Computed values

PBEsol predicts that Ba6HfO8 (Fm-3m) (remark: without LO-TO splitting) has a top optical phonon of 552 cm⁻¹.
PET-OMat-S (machine-learned potential) predicts that In4AlSb5 (R3m) (remark: without LO-TO splitting) has a top optical phonon of 293 cm⁻¹.
r2SCAN predicts that AlCuS4Sn (I-4) (remark: without LO-TO splitting) has a top optical phonon of 430 cm⁻¹.
MACE-MPA-0 (machine-learned potential) gives CuS2Sc (P-42_1m) (remark: without LO-TO splitting) a top optical phonon of 343 cm⁻¹.
PBEsol predicts that LiO (lithium peroxide) (P-62m) (remark: without LO-TO splitting) has a top optical phonon of 899 cm⁻¹. In experiments on LiO (P63/mmc), the highest zone-centre phonon is 790 cm⁻¹ (powder, Raman).
PET-MAD-S 1.6 (machine-learned potential) predicts that BaCaMoO6Sr (F-43m) (remark: without LO-TO splitting) has a top optical phonon of 824 cm⁻¹.
SevenNet-0 (machine-learned potential) predicts that MgO (magnesium oxide) (P3m1) (remark: without LO-TO splitting) has a top optical phonon of 600 cm⁻¹. Measurements on MgO (rocksalt, Fm-3m) find a highest zone-centre phonon of 396.5 cm⁻¹ (single crystal, 295 K, infrared reflectance).
HSE06 gives Al3As5BGa (R3m) (-0.75% biaxial strain in the (0001) plane) (remark: without LO-TO splitting) a top optical phonon of 656 cm⁻¹.
PBEsol gives wurtzite-derived beryllium silicon nitride (+1.6% biaxial strain in the (001) plane, other dimensions held) (remark: without LO-TO splitting) a top optical phonon of 901 cm⁻¹.
PBEsol gives BaBiBO4 (barium bismuth oxyborate) (C2/m) (remark: without LO-TO splitting) a top optical phonon of 1277 cm⁻¹.
SOGGA gives MgGa2S4 (magnesium thiogallate) (P-42m) (remark: without LO-TO splitting) a top optical phonon of 361 cm⁻¹.
HSE12s predicts that AuPd (C2/m) (remark: without LO-TO splitting) has a top optical phonon of 186 cm⁻¹.
PBEsol predicts that NaBi2TaO6 (R3) (remark: without LO-TO splitting) has a top optical phonon of 711 cm⁻¹.
PBEsol predicts that CuLaS3Sn (P2_1/m) (+2% biaxial strain in the (001) plane) (remark: without LO-TO splitting) has a top optical phonon of 280 cm⁻¹.
LDA predicts that ZnCN2 (zinc cyanamide) (R-3m) (remark: without LO-TO splitting) has a top optical phonon of 2100 cm⁻¹.
HSE06 gives AgRbS4Y2 (P-6m2) (remark: without LO-TO splitting) a top optical phonon of 321 cm⁻¹.
PET-OMAD-S (machine-learned potential) predicts that O8PbSi2Sn (C2/m) (remark: without LO-TO splitting) has a top optical phonon of 791 cm⁻¹.
PBEsol gives In3Ni2 (P-3m1) (-1% biaxial strain in the (11-20) plane) (remark: without LO-TO splitting) a top optical phonon of 224 cm⁻¹.
PBEsol predicts that F2IRb (P6_3/mmc) (remark: without LO-TO splitting) has a top optical phonon of 466 cm⁻¹.
PBEsol predicts that Cd2Zn4S3Se3 (P3m1) (remark: without LO-TO splitting) has a top optical phonon of 321 cm⁻¹.
LDA gives AgGaGeS4 (AGGS) (I-4) (remark: without LO-TO splitting) a top optical phonon of 383 cm⁻¹.
r2SCAN gives TeZr5 (C2/m) (remark: without LO-TO splitting) a top optical phonon of 194 cm⁻¹.
PET-OMat-S+D3(BJ) (machine-learned potential) gives Mo3SSe4Te (Cm) (-3.6% biaxial strain in the (100) plane, other dimensions held) (remark: without LO-TO splitting) a top optical phonon of 413 cm⁻¹.
PBEsol predicts that Sc4Au3In (R-3m) (at 3 GPa) (remark: without LO-TO splitting) has a top optical phonon of 232 cm⁻¹.
HSE06 predicts that In3AlPAs3 (R3m) (+1.5% uniaxial strain along [1-100]) (remark: without LO-TO splitting) has a top optical phonon of 365 cm⁻¹.
HSE06 predicts that Ga2LaMgPd (F222) (remark: without LO-TO splitting) has a top optical phonon of 267 cm⁻¹.
PBEsol predicts that As2B3InP2 (Amm2) (remark: without LO-TO splitting) has a top optical phonon of 691 cm⁻¹.
PBEsol predicts that thortveitite-type indium germanate (+1.2% shear strain between [100] and [010]) (remark: without LO-TO splitting) has a top optical phonon of 979 cm⁻¹.
r2SCAN predicts that zincblende boron arsenide (-1% biaxial strain in the (110) plane) (remark: without LO-TO splitting) has a top optical phonon of 718 cm⁻¹. Experiment gives unstrained BAs (zinc blende, F-43m) a highest zone-centre phonon of 697.7 cm⁻¹ (single crystal, Raman spectroscopy).
PBEsol predicts that AlB2GaN4 (R3m) (+0.5% biaxial strain in the (0001) plane) (remark: without LO-TO splitting) has a top optical phonon of 1144 cm⁻¹.
MACE-MPA-0 (machine-learned potential) predicts that BaSn2Te4Tl2 (C2/m) (remark: without LO-TO splitting) has a top optical phonon of 138 cm⁻¹.
PBEsol gives Pd2Ta (Cmcm) (remark: without LO-TO splitting) a top optical phonon of 218 cm⁻¹.